DFT results

In2Al3P3S3 (Pmm2) was studied in r2SCAN meta-GGA, where its V/N equals 23.2 Å³/atom.

tetragonal Mn$_{5}$Ga$_{2}$Ge (I-4m2, No. 119) (+2% biaxial strain in the (001) plane) was studied in MACE-MPA-0 (machine-learned potential) (remark: not the ground state), where its V/N equals 13.2 Å³/atom.

tetragonal UOsGa$_{5}$ (P4/mmm, No. 123) (+3% biaxial strain in the (100) plane) was studied in DFT (PBEsol), where its V/N equals 18.4 Å³/atom.

Within HSE06 hybrid DFT, tetragonal Hf$_{2}$OsIn (P4/mmm, No. 123) (remark: doubtful) is found to have an electronic density of states near the Fermi level (within about 0.2 eV) of 0.565 states/eV per atom and a mean magnitude of the group velocity on the Fermi surface of 3.832 10⁵ m/s.

monoclinic HfAu$_{4}$Ag (C2/m, No. 12) was studied in r2SCAN meta-GGA (remark: doubtful: it relaxed to a cell whose proportions differ from the given one's by over 8%; without LO-TO splitting), where its highest Γ-point phonon frequency equals 151 cm^-1.

Within HSE06+D3(BJ), C6H12N2S4 (P-1) (at 2 GPa) is found to have a V/N of 9.5 Å³/atom.

rhombohedral CoAgCu$_{3}$ (R3m, No. 160) (-1% biaxial strain in the (0001) plane) was studied in EAM (force field), where its strain energy E$_{s}$ equals 1.701 meV atom⁻¹ and its average in-plane normal stress (+ tensile, − compressive) equals -2.141 GPa.

Within MS-B86bl, alpha-PbO2-type GeO$_{2}$ (-3% biaxial strain in the (010) plane, other dimensions held) is found to have a calculated bandgap energy of 2.87 eV. As measured, unstrained GeO2 (amorphous) has an optical gap of 5.6 eV (absorption edge, fused glass).

Within PET-MAD-S 1.6 (machine-learned potential), tetragonal Pb$_{2}$CdSSe$_{2}$ (I4mm, No. 107) is found to have a V/N of 26.6 Å³/atom.

Within DFT (PBEsol), trigonal CoAl$_{5}$ (P-3m1, No. 164) is found to have an electronic density of states near the Fermi level (within about 0.2 eV) of 0.458 states/eV per atom, a spin polarization ratio near the Fermi energy of -15.61 % and a highest spin magnetic moment among all atomic sites of 0.614 μ_B.

rhombohedral Hg$_{3}$Zn$_{2}$STe$_{4}$ (R3m, No. 160) was studied in PET-OMAD-S (machine-learned potential), where its incompressibility equals 45 GPa.

orthorhombic W$_{2}$Mo$_{2}$CrC$_{5}$ (Amm2, No. 38) was studied in PET-OMat-S (machine-learned potential), where its G$_{H}$ equals 245.3 GPa, its VRH Young's modulus equals 597.1 GPa, its ν (Hill average) equals 0.217, its polycrystalline longitudinal sound velocity equals 7.828 km s⁻¹, its isotropic aggregate V$_{S}$ equals 4.706 km s⁻¹ and its Θ$_{D}$ (elastic) equals 717.7 K.

Within HSE06 hybrid DFT, monoclinic Tl$_{2}$PbZn$_{2}$S$_{4}$ (C2/m, No. 12) is found to have a calculated smallest direct gap of 2.192 eV.

Within DFT (PBEsol), tetragonal TaTiW$_{2}$ (P4$_{2}$/mmc, No. 131) is found to have a calculated bandgap energy of 0.00 eV.

Within N12, trigonal CoNi$_{3}$Pd$_{2}$ (P3m1, No. 156) (on the lattice of CoNi3Cu2) is found to have a total magnetic moment per atom of 0.61 Bohr magnetons per atom.

Within r2SCAN meta-GGA, Ag3Cu3Pt (Cmcm) is found to have an electronic density of states near the Fermi level (within about 0.4 eV) of 0.283 states/eV per atom.

rhombohedral NaNdO$_{2}$ (R-3m, No. 166) (at 9 GPa) was studied in MS1, where its highest spin magnetic moment among all atomic sites equals 2.613 μ_B.

Within DFT (PBEsol), rhombohedral Pb$_{3}$Ge$_{2}$O$_{7}$ (R-3c, No. 167) is found to have an elastic tensor component C$_{13}$ of 26.09 GPa, an elastic tensor component C$_{33}$ of 103.6 GPa, an elastic tensor component C$_{44}$ of 15.15 GPa, a ν (Hill average) of 0.300, a polycrystalline longitudinal sound velocity of 2.290 km s⁻¹ and an isotropic aggregate V$_{S}$ of 1.223 km s⁻¹.

triclinic C$_{4}$H$_{12}$Br$_{6}$O$_{4}$Ta$_{2}$ (P-1, No. 2) (at 0.5 GPa) was studied in r2SCAN+D3(BJ), where its V/N equals 14.1 Å³/atom. Experiment gives C4H12Br6O4Ta2 (P-1) at ambient pressure a volume of 14.38 Å³/atom (100 K, diffraction).

Within TM, monoclinic C$_{10}$H$_{8}$I$_{2}$N$_{2}$Pt (C2/c, No. 15) (at 4 GPa) (remark: doubtful) is found to have an electron effective mass of 2.50 m0.

monoclinic BiSbSe$_{3}$ (C2/m, No. 12) was studied in SCAN, where its electron effective mass equals 0.20 m0.

Within HSE12s, cubic MnIrCoPb (F-43m, No. 216) (on the lattice of MnIrCoGe) is found to have a total magnetic moment per atom of 1.41 Bohr magnetons per atom.

Within HSE06+D3, monoclinic C$_{6}$N$_{4}$ (P2$_{1}$/c, No. 14) (at 2 GPa) is found to have a calculated bandgap energy of 2.98 eV.

orthorhombic HfTi$_{2}$P$_{4}$ (Immm, No. 71) was studied in MACE-MPA-0 (machine-learned potential) (remark: without LO-TO splitting), where its highest Γ-point phonon frequency equals 329 cm^-1.

Within DFT-LDA, monoclinic NaAl$_{2}$S$_{3}$I (Cm, No. 8) is found to have a formation energy per atom of -1.20 eV atom⁻¹.

monoclinic K$_{2}$SnSeTe (P2$_{1}$/m, No. 11) was studied in DFT (PBEsol), where its V/N equals 38.0 Å³/atom.

rhombohedral Pb$_{3}$Nb$_{2}$O$_{8}$ (R-3m, No. 166) was studied in MACE-MPA-0 (machine-learned potential), where its elastic tensor component C$_{11}$ equals 87.94 GPa, its elastic tensor component C$_{12}$ equals 61.62 GPa, its elastic tensor component C$_{13}$ equals 70.78 GPa, its elastic tensor component C$_{33}$ equals 179.4 GPa and its elastic tensor component C$_{44}$ equals -3.20 GPa.

tetragonal Zr$_{2}$Nb$_{2}$AlGa (P4/nmm, No. 129) was studied in v2-sregTM, where its electronic density of states near the Fermi level (within about 0.4 eV) equals 0.856 states/eV per atom.

chalcopyrite CuGaTe$_{2}$ (-0.5% uniaxial strain along [110]) was studied in DFT (PBEsol), where its V/N equals 26.7 Å³/atom.

tetragonal Na$_{2}$SiMoN$_{4}$ (I-4, No. 82) (+3% biaxial strain in the (001) plane) was studied in HSE06 hybrid DFT, where its electron effective mass equals 0.98 m0.

Within vdW-DF2, monoclinic Hf$_{2}$VS$_{2}$Se$_{4}$ (Cm, No. 8) (-1% biaxial strain in the (001) plane) is found to have a calculated bandgap energy of 0.00 eV.

Within DFT (PBEsol), orthorhombic Ca$_{4}$NiAg$_{3}$ (Pmm2, No. 25) is found to have a V/N of 24.6 Å³/atom.